First-principles data

Crystal	Space group	System	lab value	Functional	Result
chalcopyrite MgSiP<sub>2</sub>	-	uniaxial strain ε = +0.8% along [001]	unstrained MgSiP2 (I-42d): volume 20.65 Å³/atom (diffraction)	DFT-PBE	V/N 21.3 A^3/atom
ordered Ge<sub>1.5</sub>Si<sub>1.5</sub>N<sub>4</sub>	C2, monoclinic	under biaxial strain of +3% in the (100) plane	-	DFT-PBEsol	V/N 10.7 A^3/atom
wurtzite InP	P6<sub>3</sub>mc, hexagonal	-	-	PW91	second-order elastic constant C<sub>33</sub> 119.3 GPa; second-order elastic constant C<sub>44</sub> 25.86 GPa
tetragonal Sr₂TiMoO₆ (strontium titanium molybdenum oxide)	I4/m, No. 87	-	-	DFT-r2SCAN	density of states N(E) averaged over approximately E<sub>F</sub> ± 0.2 eV 0.321 states/eV per atom; near-E<sub>F</sub> spin polarization 67.47 %; largest local magnetic moment (spin contribution) 0.891 Bohr magnetons